Simulation summary

We ran r2SCAN+U+rVV10 on tetragonal VMoO₅ (space group No. 85) and found that its cell volume per atom is 12.7 A^3/atom. In experiments on VMoO5 (P4/n), the volume is 13.30 Å³/atom (diffraction).
When triclinic SrCaCr(PO₄)₂ (space group No. 2) is calculated with r2SCAN+U, the shear modulus G is 32 GPa and the E is 84 GPa.
We ran r²SCAN on monoclinic Be₂PN₃ (space group No. 9) and found that its cell volume per atom is 7.8 A^3/atom.
When BiScS2 (space group C2/c) is calculated with r2SCAN+rVV10, the cell volume per atom is 24.4 A^3/atom.
When cubic ZnSc₂₆N₂₇ (space group No. 225) (element: Sc) is calculated with r²SCAN, the mean screening shift of the Sc 2p3/2 core level is 1.48 eV.
When beta-Ge3N4 (space group P63/m) is calculated with r²SCAN, the bulk modulus K is 199 GPa. Experimentally, Ge3N4 (P63/m) has a bulk modulus of 218 GPa (β).
When rhombohedral Ni₃GaTe₂ (space group No. 160) is calculated with r2SCAN+rVV10, the cell volume per atom is 18.4 A^3/atom.
We ran r²SCAN on the (101) tetragonal ordered W₀.₅Mo₀.₅Si₂ surface (space group No. 123) and found that its surface energy is 2.32 J m-2.
When MoI3 (space group Pmmn) is calculated with r2SCAN+rVV10, the cell volume per atom is 36.0 A^3/atom.
When tetragonal BaOs₂B₂ (space group No. 139) is calculated with r2SCAN, with independent particles, the extinction coefficient κ of the film at a wavelength of 248 nm is 1.76 and the optical constant n of the film at a wavelength of 248 nm is 2.49.
We ran Boltzmann equation in PET-MAD, on a structure that the potential relaxed and DFT didn't on orthorhombic CuPdO₂ (space group No. 47) (temperature: 300) and found that its wave-like tunneling fraction of κL at 300 K from the Boltzmann transport equation with a machine learning potential is 0.30 %, its MLIP-BTE ratio of four-phonon to total scattering for heat-conducting modes at T = 300 K is 8.4 %, its phonon mean free path at 50% cumulative lattice thermal conductivity at 300 K (BTE, machine-learning potential) is 73.5 nm, its BTE-calculated a-axis lattice thermal conductivity κL at T = 300 K using a machine learning potential (MLP) is 31.26 W m-1 K-1, its κ_lat along the b axis at 300 K from the phonon Boltzmann equation with a machine-learned potential is 57.89 W m-1 K-1 and its c-axis κ_lat at 300 K from Boltzmann transport with a machine-learned force field is 34.61 W m-1 K-1.
When rhombohedral BaGa₂Si₂As₂ (space group No. 166) is calculated with r2SCAN+rVV10, the shear modulus G is 47 GPa and the E is 115 GPa.